Crystal & Symmetry & Case & Functional & Result & lab value \\
\hline
Ti$_2$CoNiSi$_2$ & Pmn2$_1$, orthorhombic & hafnium dopant on a titanium site (site 2 of 2), dopant: Hf, 25% & DFT-PBE & cell parameter a 3.703 Å; lattice constant b 6.222 Å; lattice constant c 7.029 Å; average bond length at the dopant site (11 nearest neighbors) 2.777 Å; volume change per atom 2.900 % & - \\
Sn2SSe & R-3m & Br substituting for Se, 1 in 7 & DFT-PBE & cell parameter a 4.249 Å; lattice constant c 20.85 Å; average bond length at the dopant site (6 nearest neighbors) 3.200 Å; volume change per atom 3.456 % & - \\
SnSi$_2$Ge$_3$ & P3m1, trigonal & phosphorus dopant on a germanium site (next to 3 Si and 1 Sn), dopant: P, 16.7% & DFT-PBE & cell parameter a 4.122 Å; lattice constant c 9.829 Å; average bond length at the dopant site (4 nearest neighbors) 2.460 Å; volume change per atom -1.424 % & - \\
alpha-titanium & P6$_3$/mmc, hexagonal & - & DFT-r2SCAN & cell parameter a 2.936 Å; lattice constant c 4.635 Å & a = 2.951, c = 4.683 Å (polycrystal, X-ray diffraction) \\
Si$_5$C$_4$Ge & Cm, monoclinic & phosphorus dopant on a silicon site (site 3 of 5), substitution level 1/15 & DFT-PBEsol & cell parameter a 10.80 Å; lattice constant b 3.120 Å; lattice constant c 8.052 Å; average bond length at the dopant site (3 nearest neighbors) 1.835 Å; volume change per atom -0.584 % & - \\
SiSn & I$\bar{4}$m2, tetragonal & gallium dopant on a tin site (next to 2 Si and 2 Sn), dopant: Ga, 6.67% & DFT-PBEsol & cell parameter a 4.158 Å; lattice constant c 18.22 Å; average bond length at the dopant site (4 nearest neighbors) 2.513 Å; volume change per atom -1.530 % & - \\
SrTiO3 & Imma & - & DFT-PBE & cell parameter a 5.564 Å; lattice constant b 7.860 Å; lattice constant c 5.575 Å & - \\
SnGeSiN$_4$ & Pm, monoclinic & - & DFT-PBEsol & cell parameter a 8.008 Å; lattice constant b 3.127 Å; lattice constant c 8.048 Å & - \\
GeHf$_2$O$_6$ & C222, orthorhombic & nitrogen dopant on an oxygen site (next to 2 Hf), dopant: N, 4.17% & DFT-PBE & cell parameter a 6.045 Å; lattice constant b 10.11 Å; lattice constant c 6.573 Å; average bond length at the dopant site (2 nearest neighbors) 2.033 Å; volume change per atom 0.630 % & - \\
GeBi$_2$Sb$_2$Te$_7$ & P3m1, trigonal & indium dopant on an antimony site (site 1 of 2), substitution level 1/6 & rVV10 & cell parameter a 4.411 Å; lattice constant c 24.04 Å; average bond length at the dopant site (6 nearest neighbors) 3.120 Å; volume change per atom -0.206 % & - \\
vanadium nitride (VN) & P6$_3$/mmc, hexagonal & - & DFT-PBE & cell parameter a 2.751 Å; lattice constant c 10.59 Å; density 6.215 g/cm³; average nearest-neighbor distance ⟨d$_{NN}$⟩ 2.064 Å; closest atom–atom distance 2.060 Å & VN (cubic, Fm-3m): density = 6.04 g/cm³ \\
4H-zinc sulfide & - & - & DFT-PBEsol & cell parameter a 3.784 Å; lattice constant c 12.39 Å; density 4.214 g/cm³; average nearest-neighbor distance ⟨d$_{NN}$⟩ 2.318 Å; closest atom–atom distance 2.318 Å & a = 3.82, c = 12.48 Å (4H); ZnS (wurtzite, P63mc): density = 4.1 g/cm³ (300 K) \\
lanthanum chloride (LaCl$_3$) & P$\bar{3}$, trigonal & - & DFT-PBE & cell parameter a 7.605 Å; lattice constant c 4.379 Å & - \\
HfTeS$_2$ & - & 2D sheet & DFT-PBEsol & cell parameter a 3.695 Å; lattice constant b 5.044 Å; thickness t measured between outermost atomic centres 6.576 Å & - \\
GeSi$_5$ & P$\bar{3}$m1, trigonal & antimony dopant on a germanium site, substitution level 1/6 & DFT-PBE & cell parameter a 3.911 Å; lattice constant c 19.21 Å; average bond length at the dopant site (4 nearest neighbors) 2.584 Å; volume change per atom 0.922 % & - \\
ScTaS$_6$ & Pm, monoclinic & - & r²SCAN+D3(BJ) & cell parameter a 5.060 Å; lattice constant b 3.449 Å; lattice constant c 8.978 Å; density 4.468 g/cm³; average nearest-neighbor distance ⟨d$_{NN}$⟩ 2.284 Å; cell angle beta (conventional cell) 97.15 deg & - \\